Calculations on Sn2BiSbS5 (space group R3m) with r2SCAN+rVV10 (remark: without LO-TO splitting) yield a highest Γ-point phonon frequency of 285 1/cm.
Calculations on GePTe3 (space group R-3) with DFT-LDA (remark: without LO-TO splitting) yield a highest Γ-point phonon frequency of 295 1/cm.
Calculations on WMoSiGe3 (space group Cm, #8) (-0.5% axial strain in the [100] direction) with HSEsol yield an electronic density of states near the Fermi level (within about 0.2 eV) of 0.068 states/eV per atom, a ΔE vs. the undeformed cell of 0.510 meV per atom and a σ_uniaxial (tensile > 0) of -2.289 GPa.
With PET-OMAD-S (machine-learned potential), we obtain for MoRu (space group Pmma, #51) an average volume per atom of 14.3 A^3/atom.
With GGA-PBEsol, we obtain for Nb3Mo3RuRh (space group Pmm2, #25) a lowest zone-center optical phonon frequency (negative if imaginary) of 59.34 1/cm.
With r²SCAN, we obtain for LuAl2N3 (space group Imm2, #44) (remark: without LO-TO splitting) a highest Γ-point phonon frequency of 702 1/cm.
Calculations on In5GaSe3S3 (space group P3m1, #156) ((0001) biaxial strain, ε = +1.5%) with rVV10 yield a ΔE vs. the undeformed cell of 3.043 meV per atom and an average in-plane stress (tensile positive) of 1.130 GPa.
With mBEEF, we obtain for YCu3P (space group I4mm) an average volume per atom of 15.2 A^3/atom.
Calculations on Au5Pb (space group R32) with PBEsol+SOC yield an electronic density of states near the Fermi level (within about 0.2 eV) of 0.293 states/eV per atom.
Calculations on GaAl2Sb3 (space group P3m1, #156) (4 GPa) with PET-OMAD-S (machine-learned potential) yield an average volume per atom of 27.0 A^3/atom.
Calculations on ZrPt6Si4 (space group P-6m2, #187) (same cell size and shape as ZrNi6Si4) with BEEF-vdW (remark: doubtful: the average over energy may be far from the value at the Fermi level itself, and can even change the other way) yield an electronic density of states near the Fermi level (within about 0.4 eV) of 0.339 states/eV per atom.
Calculations on SnMgSe2 (space group P6_3mc, #186) with BEEF-vdW yield an average volume per atom of 30.0 A^3/atom.
With GGA-PBEsol, we obtain for MnOs2Al3 (space group Cmmm, #65) an enthalpy of formation of -0.33 eV per atom.
Calculations on geikielite (MgTiO3) (space group R-3) (-3.6% uniaxial strain along [1-100]) with HSE yield an average volume per atom of 10.0 A^3/atom. When unstrained MgTiO3 (R-3) is measured, the volume is 10.25 Å³/atom (diffraction).
With r²SCAN, we obtain for EuMnSbF (space group Pmmn) (at 1.5 GPa) a maximum site-projected spin moment of 6.787 Bohr magnetons.
Calculations on AgZnAsO4 (space group I-4, #82) with M06 yield a calculated bandgap of 3.56 eV.
With BEEF-vdW, we obtain for cubic caesium potassium antimonide ((001) biaxial strain, ε = -3%) a ΔE vs. the undeformed cell of 4.977 meV per atom and an average in-plane stress (tensile positive) of -0.616 GPa.
Calculations on Sn2GeSi (space group P3m1, #156) with r²SCAN yield an electronic density of states near the Fermi level (within about 0.2 eV) of 0.143 states/eV per atom.
With MACE-MPA-0 (machine-learned potential), we obtain for lithium monouranate (space group I4/mmm, #139) an average volume per atom of 14.6 A^3/atom. As measured, Li2UO4 (Pnma) has a volume of 11.73 Å³/atom (diffraction).
With r²SCAN, we obtain for MgCd2ZnS4 (space group Pm, #6) an average Zn-site bond length (4 nearest neighbors) of 2.378 Å.
Calculations on InRuIrSn (space group Imm2, #44) with GGA-PBEsol yield an average volume per atom of 16.5 A^3/atom.
Calculations on Mg2Cu3Bi (space group R-3m, #166) with r2SCAN-L yield an average volume per atom of 18.7 A^3/atom.
With SevenNet-l3i5+D3(BJ) (machine-learned potential), we obtain for GaSeF (space group C2/m, #12) a lowest zone-center optical phonon frequency (negative if imaginary) of -77.45 1/cm.
Calculations on Cu3Ag3O2 (space group P1, #1) with HSE yield an average volume per atom of 13.3 A^3/atom.
With GGA-PBEsol, we obtain for LaSbS2F2 (space group Pmn2_1, #31) ((001) biaxial strain, ε = +0.75%) a ΔE vs. the undeformed cell of 0.746 meV per atom and an average in-plane stress (tensile positive) of 0.842 GPa.
Calculations on InRuAs (space group P-62m) with GGA-PBEsol yield an electronic density of states near the Fermi level (within about 0.2 eV) of 0.696 states/eV per atom.
Calculations on K2AgSb (space group Cmcm, #63) (under uniaxial strain of -2.25% in the [100] direction, other dimensions fixed) with B3PW91 yield a calculated bandgap of 2.11 eV.
Calculations on FeRu3Si4 (space group Im-3m, #229) with r²SCAN (remark: doubtful: the average over energy may be far from the value at the Fermi level itself, and can even change the other way) yield an electronic density of states near the Fermi level (within about 0.4 eV) of 0.192 states/eV per atom.
With r2SCAN+SOC, we obtain for Zr3HfCN3 (space group Amm2) an average volume per atom of 12.2 A^3/atom.
With MN12-SX, we obtain for distrontium germanide (space group Fm-3m, #225) (under uniaxial strain of -1.5% in the [111] direction, other dimensions fixed) a calculated smallest direct gap of 0.827 eV.
With r2SCAN+D3(BJ), we obtain for Sn2SSe3 (space group C2/m, #12) a lowest zone-center optical phonon frequency (negative if imaginary) of 41.11 1/cm.
With GGA-PBEsol, we obtain for BeZn2Te3 (space group P3m1, #156) (1 GPa) an average volume per atom of 25.5 A^3/atom.